V5Ge3 in I4/mcm, No. 140 was studied in r²SCAN, where its √⟨v_F²⟩ equals 1.73 10⁵ m/s, its a-axis plasma frequency equals 1.22 eV, its plasma energy along the b direction equals 1.22 eV and its plasma frequency for light polarized along c equals 0.93 eV.

Mg5Ta3N8 in R-3m was studied in r²SCAN, where its shear modulus equals 157 GPa and its E-modulus equals 378 GPa.

ZrTi2N in Cmmm, No. 65 was studied in r²SCAN, where its ratio of the two largest principal plasma energies (smaller/larger) equals 0.88, its solar absorptance of a flat surface equals 43 %, its luminous transmittance in daylight (10 nm film) equals 23 %, its plasmonic quality factor −ε_1/ε_2 at 633 nm equals 0.14, its power reflection coefficient at 633 nm equals 60 % and its reflectance difference between polarizations at 633 nm equals 6 points.

Y2Pt3Cu in P63/mmc, No. 194 was studied in r²SCAN, where its √⟨v_F²⟩ equals 4.36 10⁵ m/s, its a-axis plasma frequency equals 2.74 eV, its plasma energy along the b direction equals 2.74 eV and its plasma frequency for light polarized along c equals 4.13 eV.

Within r²SCAN, MnPd3Ge2 in Pmc21, No. 26 is found to have a magnetic moment per atom of 0.67 μB/atom.

Within HSE, SrV4O9 in P4/n, No. 85 (remark: without scattering by spins) is found to have a κ_L along a at 300 K (HSE06, BTE) of 7.80 W/mK, a BTE-calculated LTC along the b axis at 300 K using HSE06 of 7.80 W/mK, a κ_L,c (300 K, BTE, HSE06) of 2.87 W/mK, an average isotopically pure lattice thermal conductivity at 300 K (BTE, HSE06) of 6.20 W/mK and a lattice contribution to the thermal conductivity at 300 K, maximum over all directions (Boltzmann transport, HSE06) of 7.80 W/mK.

Within HSE, NaSb3O4Cl2 in Amm2, No. 38 is found to have a calculated E_g (direct) of 3.47 eV.

Rb2Ag2SnTe4 in Fmm2, No. 42 was studied in PBEsol, with HSE06's band energies, where its ambipolar charge-carrier mobility (μ_amb) equals 68.8 cm²/(V s).

NaNi2IO6 in R3, No. 146 was studied in r2SCAN+U, where its shear modulus equals 62 GPa and its E-modulus equals 160 GPa.

Within r²SCAN, CuMg2AlS4 in I-42m, No. 121 is found to have an aa component of the lattice thermal conductivity tensor at 300 K (BTE with r2SCAN force constants) of 6.04 W/mK, a phonon thermal conductivity along b at 300 K from r²SCAN Boltzmann transport calculations of 6.04 W/mK, a c-axis κ_lat at 300 K from first-principles Boltzmann transport (r²SCAN) of 6.19 W/mK, a mean free path above which phonons carry half of the heat at 300 K (Boltzmann transport, r²SCAN) of 107.1 nm, a mean κ_lat at 300 K with no phonon–isotope scattering (r2SCAN phonon BTE) of 6.15 W/mK and a r2SCAN BTE 4ph share of heat-carrying phonon scattering at T = 300 K of 13.6 %.

Within perturbation theory (r2SCAN), Cd3BeTe4 in I-42m, No. 121 (temperature: 300, bands: hse06, carriers: electrons, doping: 19) is found to have an optical dielectric constant (AMSET input) of 7.4.

Within r2SCAN's bands fitted to HSE06's (with spin-orbit coupling), CdGa4Sb4S in R3m, No. 160 (temperature: 900, bands: hse06, doping: 19) is found to have a HSE06+SOC band gap of the bands used (negative for band overlap) of 0.50 eV.

cubic calcium metagermanate perovskite was studied in r²SCAN, where its magnetic moment per atom equals 0.00 μB/atom.

Zr3O3N2 in Cmcm, No. 63 was studied in HSE, where its calculated band gap equals 4.10 eV.

Within r2SCAN+U, with HSE06's ε∞, iron(II) titanate (FeTiO3) in P-1, No. 2 is found to have a max. Gamma-point phonon frequency (incl. LO/TO splitting) of 777 cm⁻¹ and a highest principal index of refraction of 2.35.

Within r2SCAN+U, CeNi(BO3)2 in R-3, No. 148 is found to have a mass density of 4.95 g cm⁻³ and a formation energy with respect to competing phases of 29 meV atom⁻¹.

Within r2SCAN+U, with HSE06's ε∞, Mg2VO3 in P-3m1, No. 164 is found to have a max. Gamma-point phonon frequency (incl. LO/TO splitting) of 707 cm⁻¹ and a highest principal index of refraction of 1.97.

Ba2SnTe3 in C2/c, No. 15 was studied in r2SCAN+rVV10, where its mass density equals 5.35 g cm⁻³, its formation energy with respect to competing phases equals 51 meV atom⁻¹ and its cohesive energy E_c equals 4.02 eV atom⁻¹.

Within r²SCAN, the (10-17) surface of CeTh3O8 in R-3m is found to have a surface energy per unit area of 1.09 J/m2.

Na6GaNb3Si6O24 in P1 was studied in r²SCAN, where its shear modulus equals 60 GPa and its E-modulus equals 151 GPa.

Within r2SCAN+U with the gap of HSE06, with independent particles, black dioptase (CuSiO3) in R-3 is found to have an imaginary refractive index k of the film at 193 nm of 0.28 and a film refractive index at 193 nm of 1.61.

Within Boltzmann equation in r2SCAN+rVV10, Mg4Te3S in Pmm2, No. 25 is found to have a ratio of coherence conductivity κ_c to total lattice thermal conductivity κ_L at 300 K (BTE with the r2SCAN functional) of 0.94 %, a ratio of κ_L in the most conductive direction to that in the least conductive at 300 K (Boltzmann transport, r²SCAN) of 1.37, a worst-direction phonon thermal conductivity k_ph at 300 K (Boltzmann transport, r2SCAN) of 6.97 W/mK, a r2SCAN Boltzmann-equation mean phonon linewidth relative to frequency at 300 K of 0.87 % and a r²SCAN+rVV10 κ_l,avg at T = 300 K of 7.9 W/mK.

NaTl-type LiGa was studied in r²SCAN, where its formation energy per atom equals -0.37 eV atom⁻¹. In the lab, it shows a formation enthalpy of -69 kJ/mol (by direct reaction calorimetry).

Within phonons alone in r2SCAN, at 300 K, SrPd2Si2 in I4/mmm, No. 139 is found to have a r2SCAN electron mean free path at 300 K, including any spin-orbit correction of 5.4 nm and an electron-phonon resistivity ρ_e-ph at T = 300 K of 23.02 micro-ohm cm.